DFT results

| Formula | Symmetry | Case | Method | Remark | Highest phonon wavenumber at q = 0 (without LO–TO splitting) [cm-1] | expt. |
|---|---|---|---|---|---|---|
| KGeI3 | Pm-3m | - | DFT-PBEsol | without LO-TO splitting | 79 | - |
| SnGeO4 | Cmmm | - | DFT-PBEsol | without LO-TO splitting | 773 | - |
| zinc blende GaAs | F-43m, No. 216 | -0.8% biaxial strain in the (001) plane | PET-OMat-S (machine-learned potential) | without LO-TO splitting | 255 | unstrained GaAs (F-43m): highest zone-centre phonon 268.2 cm⁻¹ (far-infrared ellipsometry) |
| tetragonal Fe7CoPdNi5 | P4mm, No. 99 | - | MACE-MPA-0 (machine-learned potential) | without LO-TO splitting | 243 | - |
| alpha-GeTe | R3m | +1% uniaxial strain along [11-20] | PET-MAD-S 1.6 (machine-learned potential) | without LO-TO splitting | 147 | unstrained GeTe (rhombohedral ferroelectric, R3m): highest zone-centre phonon 127 cm⁻¹ (Raman scattering) |
| trigonal LuF3 | P-3m1, No. 164 | -3.6% uniaxial strain along [0001], other dimensions held | SevenNet-0 (machine-learned potential) | without LO-TO splitting | 521 | unstrained LuF3 (Pnma): highest zone-centre phonon 528 cm⁻¹ (295 K, polarized Raman) |
| orthorhombic WZrSi2 | Pmc2_1, No. 26 | - | SevenNet-0 (machine-learned potential) | without LO-TO splitting | 405 | - |
| rhombohedral K4CdP2 | R-3m, No. 166 | -0.8% uniaxial strain along [11-20] | DFT-PBEsol | without LO-TO splitting | 344 | unstrained K4CdP2 (R-3m): highest zone-centre phonon 355 cm⁻¹ (powder, far-infrared absorption) |
| 2H-CuInO2 | P6_3/mmc, No. 194 | +2.4% shear strain between [11-20] and [0001] | vdW-DF-cx | without LO-TO splitting | 694 | unstrained CuInO2 (3-layer polytype, R-3m): highest zone-centre phonon 678 cm⁻¹ (powder, Raman) |
| cubic Ba2CrReO6 | Fm-3m, No. 225 | - | DFT-PBE | doubtful; without LO-TO splitting | 693 | - |
| TiMo3N4 | P2/m | - | SevenNet-l3i5 (machine-learned potential) | without LO-TO splitting | 534 | - |
| rock salt TiN | Fm-3m, No. 225 | - | DFT-PBEsol | without LO-TO splitting | 535 | - |
| CdMn2SnO6 | R3 | - | MACE-MPA-0 (machine-learned potential) | without LO-TO splitting | 577 | - |
| MgCdZn4O6 | Cm | - | SevenNet-l3i5 (machine-learned potential) | without LO-TO splitting | 559 | - |
| monoclinic Si3Sn | Cm, No. 8 | on the lattice of Ga3Sn | MACE-MPA-0 (machine-learned potential) | without LO-TO splitting | 287 | - |
| rhombohedral ZrNiSi4 | R-3m, No. 166 | - | MACE-MPA-0 (machine-learned potential) | without LO-TO splitting | 370 | - |